First-principles data

[MACE-MPA-0 (machine-learned potential)] orthorhombic LaSO in Cmce, no. 64, +0.75% uniaxial strain along [100]: lowest optical phonon frequency at Γ (imaginary shown as negative) = 104.5 cm^-1
[SevenNet-l3i5+D3(BJ) (machine-learned potential)] monoclinic HfSnS₄ in P2/m, no. 10, -1.5% biaxial strain in the (100) plane: total energy per atom referenced to zero strain = 4.653 meV/atom, mean in-plane stress (negative in compression) = -2.312 GPa
[SCAN] tetragonal InScN₂ in P4̄m2, no. 115, on the lattice of GaScN2: calculated lowest direct bandgap = 2.884 eV
[SevenNet-l3i5 (machine-learned potential)] CoNiO2 in R-3m, -1.2% biaxial strain in the (11-20) plane (remark: doubtful: it relaxed to a cell whose proportions differ from the given one's by over 8%): total energy per atom referenced to zero strain = 1.998 meV/atom, mean in-plane stress (negative in compression) = -2.732 GPa
[PET-OMAD-S (machine-learned potential)] RuW2NbO8 in Cmmm: mean atomic volume = 11 Å3/atom
[DFT (LDA)] MoSeTe, sheet (remark: doubtful): E_vac − E_CBM = 3.6 eV
[r2SCAN+rVV10] rhombohedral Sb₂Te₂S in R3m, no. 160: calculated band gap = 0.4 eV
[DFT (r2SCAN)] C54-titanium disilicide, +1.5% uniaxial strain along [100], other dimensions held: N(E) within ~0.2 eV of EF = 0.349 states/eV per atom
[DFT (r2SCAN)] tetragonal Ga₄NP₃ in P4̄m2, no. 115, +2.25% shear strain between [100] and [001]: electron band mass = 0.14 m_e
[DFT-PBEsol] orthorhombic SnSi₂O₆ in C222, no. 21, +2.4% uniaxial strain along [010], other dimensions held: mean nearest-neighbor separation = 1.659 Å, shortest Si–X distance (X in the first shell) = 1.621 Å, longest center-to-vertex distance in the Si coordination polyhedron = 1.628 Å
[PET-OMat-S (machine-learned potential)] Pb2Si6CGe7 in P3m1: Voigt–Reuss–Hill shear modulus = 22.40 GPa, Hill Young's modulus EH = 59.90 GPa, c11 = 92.42 GPa, c12 = 45.29 GPa, c13 = 46.36 GPa, c33 = 90.64 GPa
[DFT-PBEsol] cubic SrNbO₃ (remark: doubtful): N(E) within ~0.2 eV of EF = 0.232 states/eV per atom
[PBE+D3(BJ)] rhombohedral dibarium nitride in R3̄m, no. 166: heat of formation = -0.5 eV/atom
[DFT-PBE] tetragonal SmCo₂ZnGa in P4/nmm, no. 129: mean atomic volume = 17 Å3/atom
[r2SCAN+D3(BJ)] ZnSe in P4/nmm: calculated lowest direct bandgap = 1.991 eV; vs lab value: ZnSe (F-43m): band gap = 2.69 eV
[PET-MAD-S 1.6 (machine-learned potential)] cubic indium fluoride in Pm3̄m, no. 221, on the lattice of ScF3: lowest optical phonon frequency at Γ (imaginary shown as negative) = 75.71 cm^-1
[DFT-PBEsol] orthorhombic MoAg in Cmmm, no. 65, +2.4% uniaxial strain along [100], other dimensions held: lowest optical phonon frequency at Γ (imaginary shown as negative) = 88.14 cm^-1
[DFT-PBEsol] monoclinic Sn₄S₅Se₃ in Cm, no. 8, -1.6% uniaxial strain along [100]: calculated band gap = 0.4 eV; vs lab value: unstrained SnS1.25Se0.75 (alloy, P-3m1): optical gap = 1.71 eV (300 K, piezoreflectance)
[MACE-MPA-0 (machine-learned potential)] orthorhombic Nb₂MnSi₆ in C222, no. 21, +2% biaxial strain in the (001) plane: total energy per atom referenced to zero strain = 9.808 meV/atom, mean in-plane stress (negative in compression) = 5.413 GPa
[DFT-PBEsol] orthorhombic tridymite (silica) in C222₁, no. 20, +1% biaxial strain in the (001) plane: mean atomic volume = 16 Å3/atom; vs lab value: unstrained SiO2 (C2221): volume = 15.08 Å³/atom (diffraction)
[DFT (LDA)] TaWS₂Se₂, sheet: N(E) within ~0.2 eV of EF = 0.499 states/eV per atom
[DFT-PBE] trigonal Cu₂AlGaSe₄ in P3̄m1, no. 164: mean atomic volume = 23 Å3/atom
[HSE06@PBE] rhombohedral Al₂PAs in R3m, no. 160, +2.4% biaxial strain in the (0001) plane, other dimensions held: calculated lowest direct bandgap = 2.634 eV
[DFT (LDA)] cubic RbHgBr₃ in Pm3̄m, no. 221 (remark: without LO-TO splitting): highest optical phonon frequency at Γ = 172 cm^-1